Benchmark for RbNb4Cl11 (Pmma)

Volume: experiment: 23.01 Å³/atom (diffraction) | calculated: r²SCAN 23.79 Å³/atom